WC gives CsYHgBr$_6$ [P312] (at 2 GPa) a calculated band gap of 1.9 eV.
SevenNet-0 (machine-learned potential) gives ordered Hg$_{0.2}$Zn$_{0.8}$Te [I$\bar{4}$m2] (at 6 GPa) (remark: without LO-TO splitting) a highest optical phonon frequency at Γ of 197 cm⁻¹.
MACE-MPA-0 (machine-learned potential) predicts that ZnHfO$_3$ [R$\bar{3}$] has a formation energy per atom of -2.8 eV atom⁻¹.
PBEsol gives Mg$_3$PdZn$_2$ [P4/mmm] a c-axis resistivity scaling figure of merit (ρ$_{0λ}$) of 12.22 10⁻¹⁶ Ω m².
PET-MAD-S 1.6 (machine-learned potential) predicts that Cu$_3$TaS$_3$Te [R3m] has a bulk modulus K of 40 GPa.
HSE12 gives BeCl$_2$ [I$\bar{4}$2d] a calculated band gap of 8.3 eV.
r²SCAN gives CaNb$_2$O$_6$ [C2/m] (+0.5% biaxial strain in the (001) plane) a longest O–X distance (X = first-shell neighbor) of 2.231 angstrom and a lattice strain Δd/d$_0$ of the (001) planes of -0.491 %.
PET-OMat-S+D3(BJ) (machine-learned potential) gives LuAlBr5Cl [P1] a polycrystalline shear modulus in the Voigt-Reuss-Hill approximation of 8.14 GPa, an aggregate Young's modulus Y (VRH) of 20.83 GPa, a maximum zone-centre vibrational frequency of the computational cell of 320.2 cm⁻¹, an energy of mixing ΔE$_{mix}$ (reference states: LuAlCl$_6$ and LuAlBr$_6$, both in space group C2) of 0.766 meV/atom and a ν$_{VRH}$ of 0.279.
optB88-vdW predicts that LiNi2P2 [I4/mmm] (+4.5% biaxial strain in the (001) plane) has a min. optical phonon freq. at Γ (imag. as negative) of 96.57 cm⁻¹.
vdW-DF2 gives H$_2$InBr$_5$ [P1] a volume of 31 Å³/atom.
r²SCAN predicts that ordered Hf$_{0.5}$Zr$_{0.5}$O$_2$ [Cmmm] (+1.5% biaxial strain in the (100) plane) has a volume of 13 Å³/atom.
DSH gives ordered Cs$_{0.5}$Rb$_{0.5}$LiZnO$_2$ [C222] (+2% uniaxial strain along [001]) a calculated minimum direct band gap of 5.761 eV.
HISS gives PdPt$_5$Ag$_2$ [Immm] (+1.6% uniaxial strain along [001]) an electronic density of states near the Fermi level (within about 0.2 eV) of 0.585 states/eV per atom, a strain energy of 1.736 meV/atom and a uniaxial normal stress (compression negative) of 2.452 GPa.
G0W0+BSE predicts that K$_2$CdZrO$_4$ [I$\bar{4}$] (on the lattice of K2CdTiO4) has an E$_b$ (lowest direct exciton) of 0.788 eV, a first bright exciton energy E$_X$ of 4.717 eV and an index of refraction at 589 nm (excitons included) of 1.851.
HSEsol gives MnSb$_2$ [I4/mcm] an electronic density of states near the Fermi level (within about 0.2 eV) of 0.362 states/eV per atom and a largest on-site spin moment of 4.238 Bohr magnetons. In the lab, MnSb2 (Pnnm) shows an ordered moment of 2.7 μB (for Mn, 4 K, powder neutron diffraction).
optB88-vdW gives PtPbPO$_6$ [P312] a formation energy per atom of -1.4 eV atom⁻¹.
r²SCAN gives LuMnNiGe$_2$ [I$\bar{4}$m2] a net magnetic moment μ of 0.8 Bohr magnetons per atom.
r²SCAN gives PbHg$_4$Se$_5$ [Imm2] a calculated band gap of 0.8 eV.
r²SCAN-L predicts that Nb2InB2 [Cmmm] has a formation energy per atom of -0.4 eV atom⁻¹.
SevenNet-l3i5 (machine-learned potential) predicts that Hf2ZrCN2 [P3m1] (+3% uniaxial strain along [11-20]) has a min. optical phonon freq. at Γ (imag. as negative) of 80.19 cm⁻¹.
PBEsol gives MgScHf [P4/nmm] an electronic density of states near the Fermi level (within about 0.2 eV) of 0.886 states/eV per atom, a polycrystalline shear modulus in the Voigt-Reuss-Hill approximation of 38.72 GPa, an aggregate Young's modulus Y (VRH) of 96.27 GPa, a C11 of 129.9 GPa, a C12 of 16.92 GPa and a C13 of 44.87 GPa.
MACE-MPA-0 (machine-learned potential) predicts that Y$_3$GaN [Pm$\bar{3}$m] has an aggregate compressional wave velocity V$_P$ of 5.639 km/s, a transverse sound velocity v$_t$ of the polycrystalline aggregate of 3.390 km/s and a θ$_D$ from elastic constants of 401.7 K.
WC gives YTi$_2$Ir$_2$ [Fmmm] an electronic density of states near the Fermi level (within about 0.4 eV) of 0.892 states/eV per atom.
PET-MAD-S 1.6+D3(BJ) (machine-learned potential) predicts that BeZnPb$_2$N$_4$ [I$\bar{4}$] has a volume of 13 Å³/atom.